Computed values

Pd3NiTe6 [R3m] by MACE-MPA-0 (machine-learned potential) => G_Hill 11.53 GPa, polycrystalline Young's modulus (Hill) 31.40 GPa, ν_VRH 0.361, polycrystalline longitudinal elastic wave velocity v_l 2.606 km s⁻¹, shear sound speed (polycrystalline) 1.214 km s⁻¹, elastic Debye temperature θ_D 140.6 K
NiFe3O6 [Cmmm], -1.5% uniaxial strain along [001] by PET-OMat-S (machine-learned potential) => V/N 10.7 Å³/atom
Sn2Al2AgLiSe8 [Imm2] by HSE12s => onset energy of strong light absorption (abs. coeff. 10/μm) 2.805 eV, 589 nm reflectivity 24.20 %, real refractive index (589 nm) 2.881, extinction coefficient k at 589 nm 0.376, real refractive index (193 nm) 2.292, extinction coefficient k at 193 nm 2.392
gallium(III) selenide [Pnma], lattice parameters set to Sb2Se3 values by PBE0-1/3 => onset energy of strong light absorption (abs. coeff. 10/μm) 3.545 eV, 589 nm reflectivity 19.71 %, real refractive index (589 nm) 2.597, extinction coefficient k at 589 nm 0.000; vs experimental value: unstrained Ga2Se3 (F-43m): refractive index = 2.7 (Wemple-DiDomenico fit to the index from reflectance below the gap)
InNiCoSb [Pmma] by LDA => average DOS within approximately ±0.2 eV of the Fermi level 0.810 states/eV per atom, spin polarization P close to the Fermi level -29.52 %, largest atomic spin magnetic moment 0.258 μB
C50H48N6S2 [P-1] by PBE0 => calculated minimum direct band gap 1.908 eV
Cu2IrNi4 [C2/m] by HSE12s => calculated VBM–CBM gap 0.00 eV
Al2InBN4 [Cm] by r²SCAN => calculated minimum direct band gap 2.537 eV
Cd3Mg2Se3Te2 [R3m], biaxially strained by -1.5% in the (10-10) plane by r²SCAN => V/N 29.9 Å³/atom
TaSrNO2 [Pmc2_1], -1% strain applied along the [010] axis by HSE06 => maximum distance from Ta to its first-shell neighbors 2.218 angstrom, avg. transverse strain ε_T 0.224 %
C6HF2N3O6 [C2] by LDA (remark: doubtful) => harmonic mean of the directional hole effective masses 5.221 m_0
silicon ditelluride [I4/mcm] by PET-OMat-S+D3(BJ) (machine-learned potential) => V/N 34.2 Å³/atom
VB2F8 [C2/m] by rev-vdW-DF2 => magnetic moment per atom 0.27 μB/atom
Sc5SiSe4S [C2/m], biaxially strained by -1% in the (001) plane by PET-OMAD-S (machine-learned potential) => strain energy 2.177 meV atom⁻¹, average in-plane stress (tensile positive) -1.686 GPa
Ba2SrY3Ag3Sn3 [Imm2] by HSE06 => ΔH_f -0.47 eV/atom
MoW3O12 [I4mm], +1.2% strain applied along the [100] axis by TASK (remark: doubtful) => extinction coefficient k at 589 nm 0.190
C3H12GaN [R3m], external pressure of 2 GPa by PET-MAD-S 1.6+D3(BJ) (machine-learned potential) => V/N 8.1 Å³/atom; vs experimental value: C3H12GaN (R3m) at ambient pressure: volume = 9.78 Å³/atom (150 K, diffraction)
La2Mn3ZnSi4 [P-4m2] by PBEsol => ΔH_f -0.54 eV/atom
Ga7Pt2Sc [I4/mmm] by SevenNet-0 (machine-learned potential) => single-crystal elastic constant C44 12.74 GPa, ν_VRH 0.424, polycrystalline longitudinal elastic wave velocity v_l 3.523 km s⁻¹, shear sound speed (polycrystalline) 1.282 km s⁻¹, elastic Debye temperature θ_D 165.8 K
Zn4Li10O9 [P4_2/nmc], biaxially strained by +1.5% in the (001) plane by PET-OMat-S (machine-learned potential) => strain energy 2.481 meV atom⁻¹, average in-plane stress (tensile positive) 2.659 GPa
CuNiPdY3Si3 [P-6], biaxially strained by -2.4% in the (0001) plane by r²SCAN => average DOS within approximately ±0.2 eV of the Fermi level 0.339 states/eV per atom, strain energy 10.15 meV atom⁻¹, average in-plane stress (tensile positive) -4.028 GPa
Mg2Sr3P4 [C2/m] by r2SCAN0 (remark: doubtful) => calculated minimum direct band gap 1.393 eV
AgNi2Pd4Co [P4mm], lattice parameters set to CoPd4Ni2Cu values by PBEsol => calculated VBM–CBM gap 0.00 eV
Pt2NpGe2 [I4/mmm] by r²SCAN (remark: not the ground state; doubtful: it relaxed to a cell whose proportions differ from the given one's by over 8%) => magnetic moment per atom 0.84 μB/atom